Simulation summary

Q: What does PET-OMat-S (machine-learned potential) give for rhombohedral Co<sub>3</sub>GeMoSi<sub>3</sub> (R3, #146) (P = 2 GPa)?
A: The volume is 12.3 Å³/atom.

Measurements on AlYO3 (Pnma) find a longitudinal speed of sound of 8.127 km/s (isotropic value from measured K). Measurements on AlYO3 (perovskite structure, Pnma) find a transverse speed of sound of 4.57 km/s (polycrystal).
Task: estimate the SevenNet-0 (machine-learned potential) result for AlYO3 (P3m1).
Answer: elastic constant C44 30.30 GPa, Poisson's ratio (Hill average) 0.258, longitudinal speed of sound in a polycrystal 4.990 km/s, transverse speed of sound in a polycrystal 2.850 km/s and elastic Debye temperature 402.6 K

Task: estimate the GGA-PBE result for monoclinic LuNbO<sub>8</sub>ScTa (P2, #3) ((010) in-plane biaxial strain of +1.5%).
Answer: hole mass (harmonic mean over directions) 2.277 m_e, energy relative to the unstrained cell 5.187 meV/atom and mean in-plane stress, positive in tension 4.568 GPa

Q: What does r²SCAN give for Ruddlesden-Popper O<sub>4</sub>Sr<sub>2</sub>Zr (I4/mmm, #139)?
A: The hole mass (harmonic mean over directions) is 1.516 m_e.

Q: What does r²SCAN give for rhombohedral intermetallic W<sub>2</sub>Fe<sub>4</sub>ZnSn (R-3m, #166) (ferromagnetic)?
A: The density of states within about 0.4 eV of the Fermi level is 0.802 states/eV per atom, the spin polarisation near the Fermi level is -43.82 % and the largest spin moment on one atom is 2.143 μB.

Q: What does HSE06@PBE give for cubic caesium silver antimony chloride ((001) in-plane biaxial strain of +3%)?
A: The calculated smallest direct gap is 3.267 eV.

Q: What does GW (G0W0 from PBE) give for SnSi4C5 (P3m1)?
A: The calculated band gap is 1.30 eV.

Task: estimate the PBE+D3 result for monoclinic GeN<sub>4</sub>Si<sub>2</sub> (Pm, #6) ((100) in-plane biaxial strain of -2%) (remark: doubtful).
Answer: electron effective mass 0.57 m_e

Task: estimate the MACE-MPA-0 (machine-learned potential) result for trigonal Ga<sub>5</sub>InP<sub>5</sub>Sb (P3m1, #156).
Answer: bulk modulus 67 GPa

Task: estimate the MACE-MPA-0 (machine-learned potential) result for L21 CuRh<sub>2</sub>Sn ((001) in-plane biaxial strain of +1.2%) (remark: without LO-TO splitting).
Answer: highest zone-center phonon 184 cm-1

Q: What does GGA-PBE give for rhombohedral intermetallic TaNbMo<sub>3</sub> (R3m, #160) ([1-100] axis strained uniaxially by +2.4%)?
A: The volume is 16.8 Å³/atom.

Task: estimate the GGA-PBEsol result for trigonal hafnium titanium oxide (Hf<sub>2</sub>TiO<sub>6</sub>) (P-3m1, #164).
Answer: volume 10.1 Å³/atom

Q: What does r2SCAN+rVV10 give for tetragonal intermetallic Ir<sub>2</sub>RhNiAl<sub>4</sub> (P4mm, #99)?
A: The calculated band gap is 0.00 eV.

Q: What does GGA-PBEsol give for orthorhombic intermetallic TiNbAl<sub>2</sub> (Pmmm, #47)?
A: The formation energy is -0.36 eV/atom.

Task: estimate the GGA-PBEsol result for TiNiAl2 (Pmc21).
Answer: longest distance from Al to its first shell of neighbours 2.933 Å

Task: estimate the GGA-PBE result for cubic intermetallic AuPd<sub>3</sub> (Pm-3m, #221) (constrained to the AuCu<sub>3</sub> lattice) (remark: doubtful).
Answer: density of states within about 0.2 eV of the Fermi level 1.108 states/eV per atom

Q: What does SevenNet-0 (machine-learned potential) give for HgZnSe2 (P3m1)?
A: The shear modulus (Hill average) is 14.20 GPa, the Young's modulus (Hill average) is 38.67 GPa, the elastic constant C11 is 65.32 GPa, the elastic constant C12 is 40.18 GPa, the elastic constant C13 is 32.24 GPa and the elastic constant C33 is 81.14 GPa.

Q: What does DFT-LDA give for a 2D slab of SeTe<sub>2</sub>Y<sub>2</sub>?
A: The electron affinity is 5.18 eV.

Q: What does rev-vdW-DF2 give for orthorhombic tungsten molybdenum selenide (W<sub>3</sub>MoSe<sub>8</sub>) (Pmm2, #25) ([100] axis strained uniaxially by +0.8%)?
A: The volume is 20.7 Å³/atom.

Task: estimate the GGA-PBE result for trigonal niobium hemicarbide (P-3m1, #164) (ε = +1.5% along [11-20], all other strain components zero).
Answer: mean distance to the nearest neighbour 2.191 Å, shortest distance from C to its first shell of neighbours 2.191 Å and longest distance from C to its first shell of neighbours 2.209 Å

Q: What does r²SCAN give for hexagonal intermetallic WCu<sub>5</sub> (P6<sub>3</sub>22, #182) (P = 3 GPa)?
A: The lattice constant a is 4.446 Å, the lattice constant c is 8.530 Å, the density is 11.41 g/cm³, the mean distance to the nearest neighbour is 2.552 Å, the shortest distance from W to its first shell of neighbours is 2.567 Å and the longest distance from W to its first shell of neighbours is 2.602 Å.

Q: What does GGA-PBEsol give for 2H-tungsten(IV) selenide (P6<sub>3</sub>/mmc, #194) ((0001) in-plane biaxial strain of -3%)?
A: The electron effective mass is 0.36 m_e.

Q: What does vdW-DF-C09 give for monoclinic InSb<sub>3</sub>SeTe<sub>5</sub> (Pm, #6)?
A: The volume is 31.1 Å³/atom.

Task: estimate the optB88-vdW result for tetragonal hafnium zirconium nitride (HfZrN<sub>2</sub>) (P4/mmm, #123) ((001) in-plane biaxial strain of +0.8%).
Answer: density of states within about 0.2 eV of the Fermi level 0.316 states/eV per atom and mean Fermi velocity 9.906 10⁵ m/s